Calculated properties

CuNiMnO4 (space group No. 74), temperature: 300 by Boltzmann equation in PET-OMat, on a structure that the potential relaxed and DFT didn't (remark: without scattering by spins) → κ_L along b at 300 K (BTE, MLIP) 7.56 W/m-K, κ_L along c at 300 K (MLIP-BTE) 6.55 W/m-K
Bi2FeGaO6 (space group No. 146), temperature: 300 by Boltzmann equation in PET-OMat, on a structure that the potential relaxed and DFT didn't (remark: without scattering by spins) → κ_L along b at 300 K (BTE, MLIP) 3.49 W/m-K, κ_L along c at 300 K (MLIP-BTE) 3.48 W/m-K
beta-VTeO4, temperature: 300 by Boltzmann equation in PET-OMat, on a structure that the potential relaxed and DFT didn't (remark: without scattering by spins) → κ_L along b at 300 K (BTE, MLIP) 2.44 W/m-K, κ_L along c at 300 K (MLIP-BTE) 3.66 W/m-K
LiNiVO4 (space group P4122), temperature: 300 by Boltzmann equation in PET-OMat, on a structure that the potential relaxed and DFT didn't (remark: without scattering by spins) → κ_L along b at 300 K (BTE, MLIP) 4.11 W/m-K, κ_L along c at 300 K (MLIP-BTE) 4.44 W/m-K
Gd3ScO6 (space group No. 148), temperature: 300 by Boltzmann equation in PET-OMat, on a structure that the potential relaxed and DFT didn't (remark: without scattering by spins) → κ_L along b at 300 K (BTE, MLIP) 7.70 W/m-K, κ_L along c at 300 K (MLIP-BTE) 6.92 W/m-K
delafossite CuFeO2 (space group R-3m), temperature: 300 by Boltzmann equation in PET-OMat, on a structure that the potential relaxed and DFT didn't (remark: without scattering by spins) → κ_L along b at 300 K (BTE, MLIP) 12.15 W/m-K, κ_L along c at 300 K (MLIP-BTE) 26.83 W/m-K; vs experiment: thermal conductivity 6 W/(m K) (304 K)
fingerite (Cu11V6O26), temperature: 300 by Boltzmann equation in PET-OMat, on a structure that the potential relaxed and DFT didn't (remark: without scattering by spins) → κ_L along b at 300 K (BTE, MLIP) 1.14 W/m-K, κ_L along c at 300 K (MLIP-BTE) 1.75 W/m-K
CaV3O8 (space group No. 11), temperature: 300 by Boltzmann equation in PET-OMat, on a structure that the potential relaxed and DFT didn't (remark: without scattering by spins) → κ_L along b at 300 K (BTE, MLIP) 3.37 W/m-K, κ_L along c at 300 K (MLIP-BTE) 1.91 W/m-K
Ca2Mn3O8 (space group No. 12), temperature: 300 by Boltzmann equation in PET-OMat, on a structure that the potential relaxed and DFT didn't (remark: without scattering by spins) → κ_L along b at 300 K (BTE, MLIP) 15.01 W/m-K, κ_L along c at 300 K (MLIP-BTE) 16.00 W/m-K